Simulation summary

When Rb2W3Mo3S6 (space group #174) is calculated with DFT-r2SCAN, the volume is 22.8 Å³ per atom.

When CrMnAs (space group #129) is calculated with DFT-PBE, the volume is 13.8 Å³ per atom.

When LuNi3Zn2 (space group P6/mmm) is calculated with DFT-r2SCAN, the volume is 14.1 Å³ per atom.

When NpTi2O6 (space group #12) is calculated with DFT-r2SCAN, the volume is 12.4 Å³ per atom.

We ran DFT-r2SCAN on LaAlGe (space group #105) and found that its volume is 23.6 Å³ per atom. Measurements on LaAlGe (I41md) find a volume of 23.23 Å³/atom (diffraction).

When Sr2PtZnAs2 (space group Pmmn) is calculated with DFT-PBE, the volume is 24.3 Å³ per atom.

When BaCaMg4P4 (space group #164) is calculated with DFT-r2SCAN, the volume is 23.3 Å³ per atom.

We ran DFT-PBE on Li2SbO4 (space group Imma) and found that its volume is 11.3 Å³ per atom.

When V2OsBeP2 (space group #115) is calculated with r2SCAN+rVV10, the volume is 11.9 Å³ per atom.

When Th3Rh2HgPb3 (space group #186) (nonmagnetic calculation) is calculated with DFT-r2SCAN, the volume is 27.2 Å³ per atom.

We ran DFT-PBE on Ti3Ga (space group #223) and found that its volume is 16.3 Å³ per atom. When Ti3Ga (P63/mmc) is measured, the volume is 16.54 Å³/atom (diffraction).

We ran r2SCAN+rVV10 on Y3BiO4I4 (space group #99) and found that its volume is 23.8 Å³ per atom.

We ran DFT-PBE on Sr2MgReO6 (space group #12) and found that its volume is 12.6 Å³ per atom. In the lab, Sr2MgReO6 (I4/mmm) shows a volume of 12.30 Å³/atom (diffraction).

When LaIr2P2 (space group #129) is calculated with DFT-r2SCAN, the volume is 17.0 Å³ per atom.

When CsF3 (space group P4/mmm) is calculated with r2SCAN+rVV10, the volume is 24.0 Å³ per atom.

When elpasolite Rb2NaLuF6 is calculated with DFT-r2SCAN, the volume is 16.8 Å³ per atom.

We ran DFT-PBE on YAl3Si (space group #156) and found that its volume is 21.2 Å³ per atom.

We ran DFT-PBE on CsNiCrF6 (space group #74) and found that its volume is 15.7 Å³ per atom.

When La2CuFeO6 (space group P21/c) is calculated with DFT-r2SCAN, the volume is 11.8 Å³ per atom.

When MnO3Cl (space group #36) is calculated with DFT-PBE, the volume is 23.7 Å³ per atom.

When LuCu5S4 (space group #11) is calculated with DFT-PBE, the volume is 17.4 Å³ per atom.

When TaI4Br (space group #79) is calculated with r2SCAN+D4, the volume is 41.8 Å³ per atom.

When WO3 (space group Pnma) is calculated with DFT-r2SCAN, the volume is 12.9 Å³ per atom. In experiments on WO3 (P21/c), the volume is 13.24 Å³/atom (diffraction).

We ran DFT-r2SCAN on IrS2 (space group #227) and found that its volume is 19.7 Å³ per atom. As measured, IrS2 (Pnma) has a volume of 16.54 Å³/atom (diffraction).